Simulation summary

We ran r²SCANh on In2TeO6 (P321) and found that its volume per atom is 12.2 A^3/atom.

When Tb3Co7Be2 (R-3m) is calculated with r2SCAN meta-GGA, the volume per atom is 14.0 A^3/atom.

We ran r2SCAN meta-GGA on ZrSn2O6 (P-31m) and found that its volume per atom is 12.2 A^3/atom.

As measured, Co(SCN)2 (C2/m) has a volume of 16.55 Å³/atom (2 K, diffraction). When Co(SCN)2 (C2/m) is calculated with r2SCAN meta-GGA, the volume per atom is 17.0 A^3/atom.

We ran HSE06 hybrid DFT on Hf3SnO8 (P1) and found that its volume per atom is 11.6 A^3/atom.

We ran r2SCAN meta-GGA on Sr2CuN2 (I4/mmm) and found that its volume per atom is 18.3 A^3/atom.

We ran r2SCAN meta-GGA on La6In11NbO28 (C2) and found that its volume per atom is 15.1 A^3/atom.

We ran OFR2 on Os2Be2Al (P4/mbm) and found that its volume per atom is 11.0 A^3/atom.

When La6In2O (Fm-3m) is calculated with DFT (PBEsol), the volume per atom is 28.3 A^3/atom.

We ran r²SCAN+rVV10 on BeP2 (C2/c) and found that its volume per atom is 15.7 A^3/atom.

When Ca2BiMnO6 (P21/c) is calculated with r2SCAN meta-GGA, the volume per atom is 12.2 A^3/atom.

We ran r2SCAN meta-GGA on Sr3PdP4 (Immm) and found that its volume per atom is 24.6 A^3/atom.

When Ta4W3Ru (Pmmm) is calculated with r2SCAN meta-GGA, the volume per atom is 16.5 A^3/atom.

We ran r²SCAN+rVV10 on ordered GaSb0.875As0.125 (F-43m) and found that its volume per atom is 27.7 A^3/atom.

We ran r2SCAN meta-GGA on changchengite (BiIrS) and found that its volume per atom is 19.7 A^3/atom.

We ran r2SCAN meta-GGA on Sm3CuSi2 (Pnma) and found that its volume per atom is 23.5 A^3/atom.